Simulation summary

SrAl2As2 in R-3m | r2SCAN | unit-cell parameter a: 4.046 angstrom | cell length c: 26.24 angstrom | mass density: 3.903 g/cm^3 | mean nearest-neighbour (NN) spacing: 2.660 angstrom
Al4SiC4 in P63mc, +1% uniaxial strain along [0001] | HSE06 | unit-cell parameter a: 3.266 angstrom | cell length c: 21.89 angstrom | mass density: 3.023 g/cm^3 | mean nearest-neighbour (NN) spacing: 1.943 angstrom | minimum distance from Al to its nearest neighbors: 1.915 angstrom | longest Al–neighbour distance in the first coordination sphere: 2.203 angstrom; vs expt.: unstrained Al4SiC4 (hexagonal, P63mc): density 3.03 g/cm³; unstrained Al4SiC4 (hexagonal, P63mc): a = 3.28, c = 21.7 Å (X-ray diffraction)
PtTaNbTe6 in Cm | r2SCAN+rVV10 | unit-cell parameter a: 13.73 angstrom | b: 3.586 angstrom | cell length c: 11.27 angstrom | mass density: 8.315 g/cm^3 | mean nearest-neighbour (NN) spacing: 2.713 angstrom | angle between the a and c axes of the conventional cell: 117.3 °
O1-NiO2 in P-3m1, +3% uniaxial strain along [0001] | HSE06+D3 | unit-cell parameter a: 2.759 angstrom | mass density: 4.831 g/cm^3 | mean nearest-neighbour (NN) spacing: 1.847 angstrom | minimum distance from O to its nearest neighbors: 1.847 angstrom | longest O–neighbour distance in the first coordination sphere: 1.847 angstrom
AlSiO3 in P-31m, +0.5% biaxial strain in the (0001) plane | HSE06 | unit-cell parameter a: 4.733 angstrom | cell length c: 5.569 angstrom | mass density: 3.168 g/cm^3 | mean nearest-neighbour (NN) spacing: 1.710 angstrom | minimum distance from O to its nearest neighbors: 1.663 angstrom | longest O–neighbour distance in the first coordination sphere: 1.663 angstrom
CO2 in R-3c, at 0.5 GPa | HSE06+D3 | unit-cell parameter a: 9.882 angstrom | cell length c: 12.18 angstrom | mass density: 1.702 g/cm^3 | mean nearest-neighbour (NN) spacing: 1.162 angstrom | minimum distance from C to its nearest neighbors: 1.162 angstrom | longest C–neighbour distance in the first coordination sphere: 1.162 angstrom; vs expt.: CO2 (solid, Pa-3) at ambient pressure: density 1.5952 g/cm³ (173.15 K, solid at equilibrium with its vapour)
InGaS3 in R3m | HSE06+D3 | unit-cell parameter a: 3.652 angstrom | cell length c: 26.86 angstrom | mass density: 4.506 g/cm^3 | mean nearest-neighbour (NN) spacing: 2.471 angstrom
Y2S3 in Fddd | r2SCAN | unit-cell parameter a: 7.953 angstrom | b: 11.10 angstrom | cell length c: 23.59 angstrom | mass density: 3.496 g/cm^3 | mean nearest-neighbour (NN) spacing: 2.722 angstrom | minimum distance from Y to its nearest neighbors: 2.713 angstrom; vs expt.: Y2S3 (monoclinic, P21/m): density 3.91 g/cm³
Y2Mo2O7 in Fd-3m, at 15 GPa | r2SCAN | unit-cell parameter a: 10.05 angstrom | mass density: 6.297 g/cm^3 | mean nearest-neighbour (NN) spacing: 2.042 angstrom | minimum distance from O to its nearest neighbors: 1.991 angstrom | longest O–neighbour distance in the first coordination sphere: 2.177 angstrom | volume change: -6.329 %; vs expt.: Y2Mo2O7 (cubic pyrochlore, Fd-3m) at ambient pressure: a = 10.23 Å (powder, diffraction refinement)
Ta7Cu6 in R-3m | r2SCAN | unit-cell parameter a: 4.961 angstrom | cell length c: 27.35 angstrom | mass density: 14.08 g/cm^3 | mean nearest-neighbour (NN) spacing: 2.578 angstrom
Mn3Fe4Co in P2/m, at 20 GPa | PBEsol | unit-cell parameter a: 2.331 angstrom | b: 3.854 angstrom | cell length c: 8.887 angstrom | mass density: 9.324 g/cm^3 | mean nearest-neighbour (NN) spacing: 2.321 angstrom | minimum distance from Co to its nearest neighbors: 2.331 angstrom
Na3CaYSe4 in P-43m | PBEsol | unit-cell parameter a: 6.481 angstrom | mass density: 3.134 g/cm^3 | mean nearest-neighbour (NN) spacing: 2.792 angstrom